formula & symmetry & theory & remark & heat of formation [eV atom⁻¹] & observed \\
\hline
Ni2CuTi & I4/mmm & PBEsol & - & -0.4 & - \\
rhombohedral Y3N2 & R-3m & HSE06+D3(BJ) & - & -1.6 & - \\
tetragonal CaLu2Au3 & P4/mmm & r²SCAN & - & -0.9 & - \\
monoclinic Sc3Te2S2 & C2/m & r²SCAN & - & -1.8 & - \\
TiNiCo4 & F-43m & r²SCAN & doubtful & -0.1 & - \\
orthorhombic BiAsOS2 & Ima2 & rev-vdW-DF2 & doubtful: it includes the strain energy of another functional's geometry & -0.5 & - \\
monoclinic LiVSe3 & Cm & r²SCAN+D3(BJ)-ATM & - & -0.7 & - \\
Mg3La3Cu2AuZn3 & Imm2 & r²SCAN+SOC & - & -0.3 & - \\
BeZn3S4 & I-42m & vdW-DF3-opt1 & doubtful: it includes the strain energy of another functional's geometry & -1.0 & - \\
Nb4MoWC2N4 & Cm & WC & doubtful: it includes the strain energy of another functional's geometry & -0.8 & - \\
orthorhombic Cr2MoSi & Ama2 & LDA & - & -0.3 & - \\
orthorhombic ordered Sr0.5Ca0.5ZrO3 & Imm2 & MACE-MPA-0 (machine-learned potential) & - & -3.4 & - \\
monoclinic ordered Al0.5Ga0.5P0.375As0.5Sb0.125 & Pm & LAK & doubtful: it includes the strain energy of another functional's geometry & -0.5 & - \\
triclinic Na2InSbI3Br3 & P1 & r²SCAN & - & -1.1 & - \\
monoclinic BaSr5SO3Te2 & Cm & GAM & - & -1.8 & - \\
orthorhombic La2Ag5PtAl4 & Cmmm & rSCAN & doubtful: it includes the strain energy of another functional's geometry & -0.4 & - \\
MgZnGeSe2S2 & C2 & PBEsol & - & -0.7 & - \\
cubic HfCu4Zn & F-43m & HSE06 & - & -0.1 & - \\
WSn & P6/mmm & PET-OMat-S (machine-learned potential) & - & 0.4 & - \\
tetragonal HfRhCuZn & I-4m2 & HSE06 & - & -0.5 & - \\
triclinic Al2SnSi3O11 & P1 & rVV10 & - & -2.7 & - \\
orthorhombic CaN6 & Fddd & LDA & doubtful: it includes the strain energy of another functional's geometry & -0.4 & formation enthalpy 46.15 kJ/mol (thermochemical measurement) \\
rhombohedral Rb2LuGaCl6 & R-3 & PET-OMAD-S (machine-learned potential) & - & -1.8 & - \\
rhombohedral SrAsH & R3m & PET-OMat-S (machine-learned potential) & - & -0.7 & - \\
monoclinic ZrTaC & P21/m & SevenNet-0 (machine-learned potential) & - & -0.7 & - \\
tetragonal KZnP & P4/nmm & LDA & doubtful: it includes the strain energy of another functional's geometry & -0.4 & - \\
cubic Cs2KCoH6 & Fm-3m & MACE-MPA-0 (machine-learned potential) & - & -0.2 & - \\
cubic ScRhCuSi & F-43m & optB88-vdW & - & -0.5 & - \\
rhombohedral CaSnTe2 & R-3m & PET-MAD-S 1.6 (machine-learned potential) & - & -1.1 & - \\
monoclinic ordered CuBS0.5Te1.5 & C2 & r²SCAN & - & 0.0 & - \\
monoclinic HfTa2Nb2 & C2/m & HSE06 & - & 0.1 & - \\
Sc2Sn & P63/mmc & r²SCAN & - & -0.6 & - \\